Computed values

When ZnLa$_2$BaO$_5$ [I4/mcm, no. 140] is calculated with PBE+D3, the ε(0) is 34. As measured, ZnLa2BaO5 (I4/mcm) has a static permittivity of 20.3 (ceramic, at microwave frequency).

When Li2GeO3 [Cmc21] is calculated with revPBE+D3, the ε(0) is 7. Experiment gives Li2GeO3 (Cmc21) a static permittivity of 9.5.

We ran r2SCAN on MgBa$_3$Sb$_2$O$_9$ [P6$_3$/mmc, no. 194] and found that its ε(0) is 17. Experimentally, it has a static permittivity of 21.5 (ceramic, at 5.1 GHz).

We ran B3LYP on PbHfO3 [Pbam] and found that its ε(0) is 112. Experimentally, PbHfO3 (Pbam) has a static permittivity of 120 (powder, dielectric measurement at room temperature).

When ErFeO$_3$ orthoferrite is calculated with r²SCAN+D3, with HSE06's ε∞, the ε(0) is 27.

We ran PBE0 on CdCl2-type nickel chloride [R$\bar{3}$m, no. 166] and found that its ε(0) is 5.

We ran r²SCAN+rVV10 on rock-salt rubidium iodide and found that its ε(0) is 5. As measured, it has a static permittivity of 4.91 (NaCl type).

We ran HSE06 on SmScO$_3$ (samarium scandate) [Pnma, no. 62] and found that its ε(0) is 23. In the lab, it shows a static permittivity of 24 (capacitance at room temperature).

When alpha-sodium molybdate is calculated with PBE, the ε(0) is 7. As measured, Na2MoO4 (Fd-3m) has a static permittivity of 4.1 (ceramic, microwave, 13.394 GHz).

When langasite-type STGS is calculated with PBE, the ε(0) is 15. Measurements on it find a static permittivity of 13.1 (Ca3Ga2Ge4O14 type, single crystal, in the basal plane).

We ran HSEsol on scheelite strontium tungstate [I4$_1$/a, no. 88] and found that its ε(0) is 9. As measured, it has a static permittivity of 8.1 (scheelite, ceramic, at microwave frequency).

We ran B3LYP on hexagonal lithium iodate and found that its ε(0) is 7. In the lab, it shows a static permittivity of 6.6 (for longitudinal-wave transducer element).

When orthorhombic CuGeO3 [Pmma] is calculated with revPBE+D3, the ε(0) is 9.

When rock-salt calcium oxide [Fm$\bar{3}$m, no. 225] is calculated with LDA, the ε(0) is 15. In experiments on it, the static permittivity is 11.1 (infrared dielectric response).

When γ-CuBr [F-43m] is calculated with HSEsol, the ε(0) is 6. In the lab, it shows a static permittivity of 8 (ZnS type).

We ran r²SCAN+rVV10 on rock-salt cesium fluoride and found that its ε(0) is 8. Measurements on CsF (Fm-3m) find a static permittivity of 8.08 (NaCl structure, 300 K).